We ran RPBE on intermetallic TiNbMo₂ (space group Imm2, orthorhombic) and found that its ΔE_f is -0.12 eV atom⁻¹.

When CsCl-type ScAg is calculated with PET-OMat-S (machine-learned potential), the V/N is 20.3 Å³/atom. Measurements on it find a volume of 19.86 Å³/atom (diffraction).